DFT results

barium silver antimonide (Ba2AgSb) in Fm-3m, sheared by +3.38% between the [110] and [001] axes by r²SCAN (remark: without LO-TO splitting) → highest zone-center phonon frequency 98 cm⁻¹
InAlSeTe in P3m1, under biaxial strain of +1.6% in the (0001) plane by GW (G0W0@PBE) → calculated smallest direct gap 0.857 eV
YLuSi2O7 in C2/m, under biaxial strain of -1% in the (100) plane by AM05 → calculated smallest direct gap 4.954 eV
CuGaSSe in Pmm2 by PET-MAD-S 1.6 (machine-learned potential) → formation energy -0.64 eV per atom
vanadium nitride (VN) in P4/nmm by RPBE → density of states at the Fermi level 0.778 states/eV per atom, mean Fermi velocity 4.472 10⁵ m/s
Hf2PtS5Se, sheet, +2% in-plane uniaxial strain perpendicular to the shortest lattice vector, other dimensions fixed by HSE06@PBE → calculated band gap 1.86 eV
AlB3N2P2, sheet, biaxial strain ε_∥ = +3% by SCAN → calculated smallest direct gap 2.703 eV
magnesium aluminum oxide (MgAl2O4) in Imma, under biaxial strain of +2.4% in the (010) plane by PET-OMat-S (machine-learned potential) → energy relative to the unstrained cell 14.43 meV/atom, mean in-plane stress, positive in tension 9.536 GPa
ruthenium nickel silicide (RuNi2Si6) in Immm by GGA-PBE → formation energy -0.36 eV per atom
cadmium zinc selenide (Cd2ZnSe3) in I-4m2 by GGA-PBE → shear modulus (Hill average) 17.82 GPa, Young's modulus (Hill average) 47.62 GPa, elastic constant C11 77.31 GPa, elastic constant C12 26.14 GPa, elastic constant C13 41.33 GPa
scandium indium aluminum oxide (Sc2InAlO6) in P-6m2 by SevenNet-0 (machine-learned potential) (remark: without LO-TO splitting) → highest zone-center phonon frequency 776 cm⁻¹
tantalum niobium carbide (Ta2NbC3) in C2/m, Immm site ordering by GGA-PBE → volume 11.2 Å³ per atom
MgLaTl intermetallic in P-62m by GGA-PBEsol → lattice constant a 7.748 Å, lattice constant c 4.785 Å, density 7.361 g/cm³, mean distance to the nearest neighbour 3.103 Å, shortest distance from Mg to its first shell of neighbours 2.997 Å, longest distance from Mg to its first shell of neighbours 3.735 Å [lab value: a = 7.813, c = 4.778 Å (diffraction)]
Mn3FePd3Ni intermetallic in Imm2, ε_[100] = +3%, uniaxial by GGA-PBEsol (remark: not the ground state) → longest distance from Mn to its first shell of neighbours 2.824 Å, mean transverse strain -0.968 %
vanadium niobium tantalum oxide (VNb2TaO8) in P2/m, ε_[100] = +1%, uniaxial by BLYP (remark: doubtful) → net magnetic moment 0.19 μB per atom
LiAlSn2O6 in R3, +1.2% biaxial strain in the (0001) plane by GGA-PBEsol → energy relative to the unstrained cell 2.981 meV/atom, mean in-plane stress, positive in tension 4.065 GPa